DFT results

α-PbO by optB86b-vdW => lowest zone-centre optic mode frequency (negative when imaginary) 82.49 cm-1
ordered MoS1.5Se0.5 [P3m1, trigonal] by r2SCAN meta-GGA (remark: doubtful: it includes the strain energy of another functional's geometry) => formation energy per atom -0.9 eV/atom
tetragonal BaTiO3 [P4mm, tetragonal], under biaxial strain of -1% in the (001) plane by DFT (PBE) => strain component in the direction normal to (001) 2.046 %
Ag2Ga2SSe3 [P3m1, trigonal] by PBE+D3(BJ) => density ρ 5.839 g/cc, average nearest-neighbor distance 2.500 Å, lattice parameter along the a axis 3.626 Å, unit-cell parameter c 15.59 Å, average Ag-site bond length (4 nearest neighbors) 2.640 Å
AlB7N8 [Cm, monoclinic], pressure: 1 GPa by PBE+D3(BJ) => cell volume per atom 9 Å³/atom
wurtzite Si0.5Ge0.5, pressure: 4 GPa by Tersoff (force field) => cell volume per atom 20 Å³/atom
MgAgSb [F-43m] by MACE-MPA-0 (machine-learned potential) => cell volume per atom 24 Å³/atom [expt.: MgAgSb (I-4c2): volume = 22.27 Å³/atom (diffraction)]
Zn2SSe [P3m1] by PBEsol+D3(BJ) => cell volume per atom 20 Å³/atom
Ga3AsSb2 [Imm2, orthorhombic] by r2SCAN meta-GGA => lowest zone-centre optic mode frequency (negative when imaginary) 64.49 cm-1
rock-salt LuS [Fm-3m] by r²SCAN+rVV10 => near-Fermi-level density of states (DOS, window half-width ≈ 0.2 eV) 0.390 states/eV per atom, average Fermi velocity 9.868 10⁵ m/s
diamond-cubic Ge [Fd-3m, cubic], pressure: 8 GPa by PBE+D3(BJ) => VRH shear modulus G 53.27 GPa, Hill-averaged Young's modulus 135.9 GPa, second-order elastic constant C11 150.2 GPa, second-order elastic constant C12 76.34 GPa, second-order elastic constant C44 68.12 GPa [expt.: Ge (Fd-3m): shear modulus = 54.5 GPa (isotropic aggregate from single-crystal elastic constants); Ge (Fd-3m) at ambient pressure: Young's modulus = 130 GPa, C11 = 128.5 GPa (300 K), C44 = 67 GPa (single crystal, 293 K, ultrasonic); Ge (cubic, Fd-3m) at ambient pressure: C12 = 48 GPa (single crystal, 298 K)]
SnGeSi2O8 [P1, triclinic], +1.6% strain along [001], no Poisson relaxation by DFT (PBE) => average nearest-neighbor distance 1.683 Å, minimum first-shell coordination distance d_min of Sn 1.940 Å, first-shell Sn bond distance (max.) 1.965 Å
ordered Mg0.8Zn0.2Se [C2/m, monoclinic] by DFT (PBEsol) => average electron effective mass 0.27 m₀
Zn4SnSiO8 [P2/m, monoclinic] by MACE-MPA-0 (machine-learned potential) => lowest zone-centre optic mode frequency (negative when imaginary) -33.87 cm-1
Li2BiNbO6 [R-3] by PET-OMAD-S (machine-learned potential) => VRH shear modulus G 71.01 GPa, Hill-averaged Young's modulus 177.6 GPa, second-order elastic constant C11 207.9 GPa, second-order elastic constant C12 47.85 GPa, second-order elastic constant C13 89.17 GPa, second-order elastic constant C33 203.1 GPa
KLaSn2O6 [P4/mmm, tetragonal], initial space group Cm by r²SCAN+rVV10 => relative energy vs. the P4/mmm polymorph 0.00 meV per atom
BN [P-6m2, hexagonal] by r²SCAN+rVV10 => cell volume per atom 9 Å³/atom [expt.: BN (F-43m): volume = 5.91 Å³/atom (diffraction)]
BeZnS2 [R3m, rhombohedral], +3% (0001) biaxial strain, out-of-plane dimension fixed by PBE+U => calculated Eg 3.0 eV
ordered In0.5Sc0.5N [P3m1, trigonal] by DFT (PBEsol) => formation energy per atom -0.9 eV/atom
AlVC2 [P3m1, trigonal], under biaxial strain of +1% in the (0001) plane by DFT (PBE) => near-Fermi-level density of states (DOS, window half-width ≈ 0.2 eV) 0.224 states/eV per atom, energy relative to the unstrained structure 2.907 meV per atom, mean biaxial stress (tension positive) 4.039 GPa
TaWTe4 [P-6m2] by r²SCAN+rVV10 (remark: doubtful: it includes the strain energy of another functional's geometry) => formation energy per atom -0.2 eV/atom
anatase TiO2 [I4_1/amd, tetragonal], under biaxial strain of -3% in the (110) plane by DFT-LDA => energy relative to the unstrained structure 14.74 meV per atom, mean biaxial stress (tension positive) -6.893 GPa
GeBi2Se2Te2 [R3m, rhombohedral] by SCAN (remark: doubtful: it includes the strain energy of another functional's geometry) => formation energy per atom -0.2 eV/atom
WGeSi [Pm], +1% biaxial strain in the (001) plane by DFT (PBE) => near-Fermi-level density of states (DOS, window half-width ≈ 0.4 eV) 0.219 states/eV per atom, energy relative to the unstrained structure 4.082 meV per atom, mean biaxial stress (tension positive) 4.541 GPa